Calculated properties

HISS gives D019 WIr3 a N(E) within ~0.4 eV of E_F of 0.412 states/eV per atom.
PET-OMat-S (machine-learned potential) gives Ta2W3Mo2 (space group R-3m) a C44 of 112.3 GPa, a Poisson's ratio (Voigt–Reuss–Hill average) of 0.321, a longitudinal wave velocity of the polycrystalline aggregate of 4.964 km s⁻¹, a transverse elastic wave velocity in the polycrystal of 2.549 km s⁻¹ and an elastic Debye temperature θ_D of 333.6 K.
DFT (PBEsol) gives SrSbO2Cl (space group P2_1/m) a bulk modulus K of 39 GPa.
r2SCAN meta-GGA predicts that MoPt2S5Te (space group Cm) has a computed energy gap of 0.32 eV.
M06-SX gives ScAlV2O8 (space group I-4m2) a computed energy gap of 4.81 eV.
PET-OMAD-S (machine-learned potential) predicts that MgCd5S2Se4 (space group Cm) has a bulk modulus K of 53 GPa.
DFT (PBEsol) predicts that a calcium atom occupying an yttrium lattice site (next to 1 Sc, 8 Y and 4 Zn) in Y2ScZn (space group P4mm) (1 in 16) has a substitutional energy of 0.30 eV.
HSE06 hybrid DFT gives a hydrogen atom occupying an oxygen lattice site in delafossite ScAgO2 (space group R-3m) (1 in 26) a computed largest energy gap near the Fermi level of 3.446 eV and a computed HOMO-LUMO energy gap ΔE_HL of 0.000 eV. Measurements on undoped ScAgO2 (R-3m) find an optical gap of 3.8 eV (powder, diffuse reflectance).
DFT (PBEsol) gives a bismuth atom occupying a tellurium lattice site (site 4 of 7) in Cd2Hg4ZnTe7 (space group Cm) (1 in 21) a substitutional energy of 1.78 eV.
r2SCAN meta-GGA gives a neutral As-on-Ga antisite (site 3 of 5) in Ga5AlAs3Sb3 (space group P3m1) (48-atom cell, from the pure elements) (remark: doubtful) a defect formation energy of 1.72 eV.
HSE06 hybrid DFT predicts that a neutral zinc self-interstitial in Cd2Zn6S5Se3 (space group P3m1) (48-atom cell) (remark: doubtful: the cells may differ in a second way, such as a distortion that only some of them made, so their differences needn't come from the stated change) has a computed largest energy gap near the Fermi level of 1.562 eV and a computed HOMO-LUMO energy gap ΔE_HL of 0.147 eV.
r2SCAN meta-GGA predicts that the (001) surface of PdPS (space group P213) (5.8 Å film) has a N(E) within ~0.2 eV of E_F of 0.333 states/eV per atom.
r2SCAN meta-GGA predicts that an aluminum atom occupying a silicon lattice site (6-fold site) in Yb3Cu4Si4 (space group C2/m) (1 in 12) has an a-axis lattice constant of 7.742 Å, a length of lattice vector b of 13.49 Å, a c lattice constant of 4.138 Å, an average distance from the impurity site to the 6 nearest atoms of 2.568 Å and a relative change in mean atomic volume of 0.778 %.
r2SCAN meta-GGA gives Cu substituting for Ir in Ca3Ir4Si4 (space group I-42m) (1 in 12) an a-axis lattice constant of 7.418 Å, a c lattice constant of 7.414 Å, an average distance from the impurity site to the 4 nearest atoms of 2.442 Å and a relative change in mean atomic volume of -0.204 %.
HSE06 hybrid DFT gives a Fe5Sn(010) slab (space group C2/m) (8.2 Å film) a N(E) within ~0.2 eV of E_F of 0.338 states/eV per atom, a spin polarization ratio near the Fermi energy of -29.29 % and a largest atomic spin magnetic moment of 3.178 Bohr magnetons.
PBEsol+DMFT predicts that the neutral manganese vacancy in MnIr4Ga3 (space group I4/mmm) (32-atom cell) has a maximum dynamically screened moment of a d shell in the paramagnetic state of 3.832 Bohr magnetons and a largest instantaneous d-shell moment m_inst of 3.959 Bohr magnetons.
r²SCAN+D3(BJ) gives V5Se4 (space group I4/m) a N(E) within ~0.4 eV of E_F of 0.682 states/eV per atom.
DFT (PBEsol) predicts that Mg3Sc3Pd2Au (space group P-62m) (remark: without LO-TO splitting) has a highest optical phonon frequency at Γ of 314 1/cm.
HSE06 hybrid DFT predicts that Cl substituting for Te in Cu3NbS2Te2 (space group Cmm2) (1 in 8) (remark: doubtful: it includes the strain energy of another functional's geometry) has a substitutional energy of 0.32 eV.
r2SCAN meta-GGA predicts that a neutral Sc vacancy (site 1 of 3) in Y3Sc5N8 (space group C2/m) (32-atom cell) (remark: doubtful: the moment doesn't fit the electron count, so bands are partly filled on this k-mesh) has a net spin magnetic moment per cell of 2.804 Bohr magnetons and a largest atomic spin magnetic moment of 0.466 Bohr magnetons.
N12 predicts that a neutral titanium self-interstitial in Ti2Pd2InSb (space group Fdd2) (24-atom cell) (remark: doubtful: the moment doesn't fit the electron count, so bands are partly filled on this k-mesh) has a net spin magnetic moment per cell of 3.881 Bohr magnetons and a largest atomic spin magnetic moment of 1.062 Bohr magnetons.
DFT-LDA predicts that Mg2RhAu (space group Fm-3m) (remark: doubtful: it includes the strain energy of another functional's geometry) has a formation energy per atom of -0.55 eV atom⁻¹.
DFT-LDA gives As substituting for S (site 2 of 3) in Pb5SnS3Se3 (space group P3m1) (8.33% As) a computed HOMO-LUMO energy gap ΔE_HL of 0.000 eV.
DFT-LDA gives Pd2NiAu (space group P4/mmm) a N(E) within ~0.4 eV of E_F of 1.228 states/eV per atom, a spin polarization ratio near the Fermi energy of -47.50 % and a largest atomic spin magnetic moment of 0.864 Bohr magnetons.